As measured, SrS (Fm-3m) has a volume of 27.26 Å³/atom (diffraction). Calculations on B1 strontium monosulfide with DFT (PBEsol) yield an average volume per atom of 26.7 A^3/atom. As measured, YAu (Pm-3m) has a volume of 22.54 Å³/atom (diffraction). With DFT (PBEsol), we obtain for CsCl-type YAu an average volume per atom of 22.4 A^3/atom.